Simulation summary

Formula & Space group & Case & expt. & Method & Remark & Result \\
\hline
HfMnC & P$\bar{6}$2m, No. 189 & under biaxial strain of -2.4% in the (0001) plane & - & HSE06 & - & calculated band gap 0.00 eV \\
Fe$_{3}$CoPd$_{2}$ & C2/m, No. 12 & - & - & r²SCAN & - & lowest zone-center optical phonon frequency (negative if imaginary) 75.51 cm^-1 \\
manganese disulfide & P$\bar{3}$m1, No. 164 & under biaxial strain of +3.6% in the (0001) plane & unstrained MnS2 (pyrite, Pa-3): ordered moment 5 μB (for Mn) & r²SCAN+rVV10 & - & density of states N(E) averaged over approximately E$_{F}$ ± 0.2 eV 0.178 states/eV per atom; mean carrier speed at the Fermi energy 3.542 10⁵ m/s; spin polarization near the Fermi level 89.70 %; highest spin moment of any atom 3.330 μB; energy relative to the unstrained structure 19.79 meV atom⁻¹; mean biaxial stress (tension positive) 4.587 GPa \\
Cu5PO4Te & P4/nmm & - & - & MACE-MPA-0 (machine-learned potential) & - & cell volume per atom 13.6 Å^3/atom \\
titanium monoantimonide & P2$_{1}$3, No. 198 & - & TiSb (P63/mmc): volume 22.91 Å³/atom (diffraction) & PET-OMat-S (machine-learned potential) & - & cell volume per atom 19.8 Å^3/atom \\
ZrSnS$_{4}$ & Imm2, No. 44 & - & - & rev-vdW-DF2 & - & electron effective mass 0.85 m_0 \\
SrTaAsO$_{6}$ & P312, No. 149 & - & - & DD-r²SCANH & - & calculated band gap 5.55 eV \\
RuCoPtAl & F$\bar{4}$3m, No. 216 & - & - & r²SCAN & - & magnetic moment 0.71 μB per atom \\
Sr3Fe3Si2SbO14 & P321 & spins 120° order & - & WC & - & magnetic moment 0.00 μB per atom \\
WSn$_{2}$ & Fddd, No. 70 & - & - & PBEsol & doubtful: the average over energy may be far from the value at the Fermi level itself, and can even change the other way & density of states N(E) averaged over approximately E$_{F}$ ± 0.4 eV 0.452 states/eV per atom \\
Ti$_{2}$WAl$_{2}$ & C2/m, No. 12 & pressurized to 10 GPa & - & PBEsol & - & cell volume per atom 14.7 Å^3/atom \\
CoPt6Fe5 & Cmmm & at 7.5 GPa & - & PBEsol & - & distance from cobalt to the furthest atom in its first coordination sphere 2.629 Å; volume change -2.854 % \\
Mn$_{2}$CoSi$_{3}$ & Cmmm, No. 65 & +4.5% [100] uniaxial strain & - & r²SCAN & - & a 5.156 Å; cell length b 8.164 Å; unit-cell parameter c 3.913 Å; theoretical density 5.103 g/cm3; average nearest-neighbor distance 2.409 Å; shortest center-to-vertex distance in the Co coordination polyhedron 2.404 Å \\
Pb$_{2}$Zn$_{2}$SeTe$_{3}$ & P$\bar{4}$m2, No. 115 & - & - & LAK & - & calculated lowest direct band-gap energy E$_{dir}$ 1.157 eV \\
zirconium pentatelluride & Cmcm, No. 63 & -1.5% [001] uniaxial strain & - & r²SCAN+D3(BJ) & - & distance from zirconium to the furthest atom in its first coordination sphere 3.010 Å; mean transverse strain ε$_{trans}$ 0.288 % \\
PbCd$_{3}$SSe$_{3}$ & P3m1, No. 156 & - & - & r²SCAN & - & electron effective mass 0.26 m_0 \\
In3GaP4O16 & C2 & - & - & HSE06 & - & calculated band gap 4.56 eV \\
cubic cesium lead bromide & Pm$\bar{3}$m, No. 221 & -4.5% [001] uniaxial strain & unstrained CsPbBr3 (orthorhombic, Pnma): density 4.87 g/cm³ (300 K) & PBEsol & - & theoretical density 4.941 g/cm3; average nearest-neighbor distance 3.113 Å; shortest center-to-vertex distance in the Cs coordination polyhedron 4.067 Å; distance from cesium to the furthest atom in its first coordination sphere 4.170 Å; mean transverse strain ε$_{trans}$ 0.543 % \\
barium selenide & P6$_{3}$/mmc, No. 194 & - & - & WC & - & hole eff. mass (directional harmonic avg.) 0.452 m_0 \\
Sr$_{2}$AuGa & Amm2, No. 38 & - & - & HSE06 & - & formation energy per atom -0.53 eV/atom \\
Ti$_{2}$SiC MAX phase & - & - & - & r²SCAN & doubtful & density of states N(E) averaged over approximately E$_{F}$ ± 0.2 eV 0.363 states/eV per atom \\
CoPtNi$_{2}$ & P4/mmm, No. 123 & - & - & LDA & - & density of states N(E) averaged over approximately E$_{F}$ ± 0.2 eV 1.476 states/eV per atom; spin polarization near the Fermi level -65.31 %; highest spin moment of any atom 1.688 μB; magnetocrystalline anisotropy energy (positive for an easy axis) -0.445 meV atom⁻¹; MCA energy density (+ easy axis, − easy plane) -6.099 MJ/m³; local orbital moment on the most magnetic species 0.082 μB \\
Cu & Fm-3m & - & bulk modulus 138 GPa (293 K) & r²SCAN & - & B$_{0}$ 161 GPa \\
La$_{2}$Ni$_{3}$MnSi$_{4}$ & P$\bar{4}$m2, No. 115 & - & - & r²SCAN & - & B$_{0}$ 115 GPa \\